BaLaFe2O6 (space group Fm-3m, No. 225) (uniaxial strain ∥ [111]: -2%) was studied in GGA-PBEsol, where its magnetic moment equals 0.6 μB per atom.
Within GGA-PBEsol, calcite-type InBO3 is found to have a calculated band gap of 2.9 eV. Measurements on InBO3 (R-3c) find a band gap of 5.4 eV (powder).
Within MACE-MPA-0 (machine-learned potential), Cu2In2O5 (space group P63/mmc) is found to have a lowest optical phonon at the zone centre (negative if imaginary) of -173.4 cm⁻¹.
Zr4SiGe3 (space group Pmm2, No. 25) was studied in GGA-PBEsol, where its density equals 6.145 g/cm³, its mean distance to the nearest neighbour equals 2.742 Å, its lattice constant a equals 3.749 Å, its lattice constant b equals 6.794 Å, its lattice constant c equals 6.480 Å and its mean distance from the Zr site to its 10 nearest neighbours equals 3.074 Å.
Within PET-OMat-S+D3(BJ) (machine-learned potential), W5S6Se4 (space group Cm, No. 8) (remark: without LO-TO splitting) is found to have a highest zone-center phonon of 415 cm⁻¹.
InGaAl2P4 (space group R3m, No. 160) (-2% equibiaxial strain in (0001)) was studied in GGA-PBEsol, where its volume equals 21 Å³ per atom.
GeZnSSe (space group P-6m2, No. 187) was studied in rev-vdW-DF2, where its volume equals 27 Å³ per atom.
Within DFT-LDA, HfZrN2 (space group P-6m2, No. 187) (+2.4% equibiaxial strain in (0001)) is found to have a calculated band gap of 0.0 eV.
Al2PAs (space group R3m, No. 160) (-2.4% equibiaxial strain in (0001)) was studied in GGA-PBE (remark: without LO-TO splitting), where its highest zone-center phonon equals 428 cm⁻¹.
ThVB4 (space group Cmmm) was studied in PET-MAD-S 1.6 (machine-learned potential), where its volume equals 11 Å³ per atom.
Fe2GeSi (space group P-6m2, No. 187) was studied in GGA-PBEsol, where its lattice constant a equals 4.868 Å, its lattice constant c equals 7.674 Å, its density equals 6.718 g/cm³, its mean distance to the nearest neighbour equals 2.374 Å, its shortest distance from Ge to its first shell of neighbours equals 2.404 Å and its longest distance from Ge to its first shell of neighbours equals 2.434 Å.
Within GGA-PBE, W3MoO12 (space group Pmm2, No. 25) (remark: doubtful: it includes the strain energy of another functional's geometry) is found to have a formation energy of -2.1 eV per atom.
Ni6GaSi2 (space group P-62m, No. 189) was studied in WC, where its density of states within about 0.2 eV of the Fermi level equals 0.564 states/eV per atom.
A sheet of VSe2 (+2.4% biaxial strain in its plane) was studied in r²SCAN (remark: not the ground state), where its spin polarisation near the Fermi level equals 83.01 %, its largest spin moment on one atom equals 1.297 μB, its energy relative to the unstrained cell equals 10.83 meV/atom and its mean in-plane stress, positive in tension equals 1.970 N/m.
SiO2 (space group Fddd) (+1% biaxial strain in the (001) plane) was studied in PET-OMAD-S (machine-learned potential), where its energy relative to the unstrained cell equals 1.074 meV/atom and its mean in-plane stress, positive in tension equals 1.241 GPa.
A sheet of Hf2N2ClBr was studied in HSE, where its calculated smallest direct gap equals 3.589 eV.
Within r²SCAN, rock-salt GeSe is found to have a formation energy of -0.1 eV per atom. When GeSe (Pnma) is measured, the formation enthalpy is -0.26066 eV/atom (298.15 K).
Within r2SCAN+D3(BJ), NbRuO4 (space group Cmmm, No. 65) is found to have a magnetic moment of 0.2 μB per atom.
CoNiSi4 (space group R-3m, No. 166) (uniaxial strain ∥ [0001]: -1.6%) was studied in vdW-DF-cx, where its calculated band gap equals 0.0 eV.
YSc2N3 (space group I4/mmm) (+2.4% biaxial strain in the (001) plane, other dimensions held) was studied in HSEsol, where its calculated smallest direct gap equals 1.338 eV.
Within PBE+D3(BJ), HfTiSSe3 (space group P3m1, No. 156) (+1.5% [11-20] uniaxial strain, lateral dimensions fixed) is found to have an energy relative to the unstrained cell of 1.677 meV/atom and a uniaxial stress, positive in tension of 1.792 GPa.
Within GGA-PBE, Ti4AlC3 (space group P6_3/mmc, No. 194) is found to have a volume of 12 Å³ per atom.
Within r²SCAN, Pt4SiPb3 (space group Pm) (on the lattice of Pt4SiGe3) is found to have a mean distance to the nearest neighbour of 2.490 Å and a mean distance from the Pb site to its 8 nearest neighbours of 2.731 Å.
BaCaTi2O6 (space group Imm2, No. 44) (uniaxial strain ∥ [100]: -1%) was studied in GGA-PBE (remark: doubtful), where its longest distance from Ti to its first shell of neighbours equals 2.185 Å.